DFT results

| Crystal | Symmetry | observed | Method | Average volume per atom [Å^3/atom] |
|---|---|---|---|---|
| LiTaWO6 | R3 | - | r²SCAN | 12 |
| Bi2InAlSe6 | Cm | - | optB86b-vdW | 29 |
| Ca2MgBiH4 | P4/mmm | - | GGA-PBE | 16 |
| TbAlGeTe | P3m1 | - | GGA-PBEsol | 26 |
| HgZnS2 | I-42d | - | r2SCAN+rVV10 | 22 |
| Zr5Bi3P | P63/mcm | - | r²SCAN | 22 |
| Zr2B2C | R-3m | - | GGA-PBE | 11 |
| LiTi2O4 | Imm2 | LiTi2O4 (Fd-3m): volume 10.55 Å³/atom (diffraction) | GGA-PBEsol | 10 |
| ZrSe2 (zirconium diselenide) | P-3m1 | - | HSE06+D3 | 24 |
| V2GeC | P63/mmc | - | r²SCAN | 12 |
| LiBaBiTe | P4/nmm | - | r2SCAN+rVV10 | 32 |
| ScSCl | Pmmn | - | r²SCAN | 24 |